Calculated properties

## Mo5W3 in Im-3m, cubic
r2SCAN+rVV10 results
remark: doubtful: it includes the strain energy of another functional's geometry
formation enthalpy: 0.01 eV atom⁻¹

## Ca2Eu2In3Ge4 in C2/m
PBE+U results
formation enthalpy: -0.51 eV atom⁻¹

## TiWRuCo in P4mm, tetragonal
DFT-r2SCAN results
remark: doubtful: it includes the strain energy of another functional's geometry
formation enthalpy: -0.19 eV atom⁻¹

## fluorite-type PtGa2 in Fm-3m
DFT-r2SCAN results
formation enthalpy: -0.65 eV atom⁻¹

## In5SbAs4 in I-4m2, tetragonal
AM05 results
remark: doubtful: it includes the strain energy of another functional's geometry
formation enthalpy: -0.18 eV atom⁻¹

## Ga4AlBN6 in P3m1, trigonal
DFT-r2SCAN results
formation enthalpy: -0.72 eV atom⁻¹

## MgCd5O6 in P3m1, trigonal
MACE-MPA-0 (machine-learned potential) results
formation enthalpy: -1.39 eV atom⁻¹

## YSn2 in Fd-3m
MACE-MPA-0 (machine-learned potential) results
formation enthalpy: -0.25 eV atom⁻¹
lab value: YSn2 (Cmcm): formation enthalpy = -194.5 kJ/mol (direct isoperibol calorimetry)

## Al3PAsSb in Cm, monoclinic
PET-OMat-S (machine-learned potential) results
formation enthalpy: -0.39 eV atom⁻¹

## BiInS3 in R3c, rhombohedral
PET-OMAD-S (machine-learned potential) results
formation enthalpy: -0.46 eV atom⁻¹

## YAlGa in Cmcm, orthorhombic
DFT-PBEsol results
formation enthalpy: -0.60 eV atom⁻¹

## NaAgO in F-43m
DFT-r2SCAN results
formation enthalpy: -0.65 eV atom⁻¹

## VSiC2 in P3m1, spins ferromagnetic
DFT-r2SCAN results
formation enthalpy: -0.02 eV atom⁻¹

## ScH2F in P4/mmm, tetragonal
DFT-r2SCAN results
formation enthalpy: -1.60 eV atom⁻¹

## ZrPt3S6Se2 in P3m1, trigonal
PBE+D3(BJ) results
formation enthalpy: -0.73 eV atom⁻¹

## γ-gallium(II) selenide
PET-MAD-S 1.6+D3(BJ) (machine-learned potential) results
formation enthalpy: -0.69 eV atom⁻¹
lab value: GaSe (phase not stated): formation enthalpy = -146.4 kJ/mol (298 K)

## MnFe2Pt4Ni5 in Pmmm, orthorhombic
DFT-PBEsol results
formation enthalpy: -0.19 eV atom⁻¹

## TiMoSe3Te in P3m1, trigonal
PBE+D3(BJ) results
formation enthalpy: -0.73 eV atom⁻¹

## YScAl2P4 in R-3m
DFT-PBEsol results
formation enthalpy: -0.91 eV atom⁻¹

## SnGeSb4Se8 in R-3m, rhombohedral
rVV10 results
formation enthalpy: -0.29 eV atom⁻¹

## ZrWSe3Te in P3m1, trigonal
vdW-DF results
formation enthalpy: -0.64 eV atom⁻¹

## copper gallium oxide (CuGaO2) in P4mm, tetragonal
r2SCAN+D3(BJ) results
remark: doubtful: it includes the strain energy of another functional's geometry
formation enthalpy: -0.82 eV atom⁻¹

## KAlZr2O6 in Amm2, orthorhombic, initial space group Amm2
MACE-MPA-0 (machine-learned potential) results
formation enthalpy: -2.92 eV atom⁻¹

## Ru5Co2MnNi2 in P4/mmm
DFT-PBEsol results
formation enthalpy: 0.27 eV atom⁻¹

## BaMg2Pb in P4/mmm, tetragonal
DFT-PBEsol results
formation enthalpy: -0.11 eV atom⁻¹

## TiMo in R-3m, rhombohedral
DFT-r2SCAN results
formation enthalpy: 0.20 eV atom⁻¹

## TaWMoP3 in P3m1, trigonal
DFT (LDA) results
formation enthalpy: -0.77 eV atom⁻¹

## tin carbide (SnC) in P3m1, trigonal
SevenNet-l3i5 (machine-learned potential) results
remark: doubtful: it includes the strain energy of another functional's geometry
formation enthalpy: 1.35 eV atom⁻¹

## TaAlCo4 in F-43m
MACE-MPA-0 (machine-learned potential) results
formation enthalpy: -0.25 eV atom⁻¹

## Ba2NbZrO6 in P4/mmm, tetragonal
DFT-r2SCAN results
formation enthalpy: -3.34 eV atom⁻¹

## MgHfO3 in I4/mcm
DFT (LDA) results
remark: doubtful: it includes the strain energy of another functional's geometry
formation enthalpy: -3.14 eV atom⁻¹

## Pr2Cr2Co15 in C2/m
DFT-PBE results
formation enthalpy: 0.02 eV atom⁻¹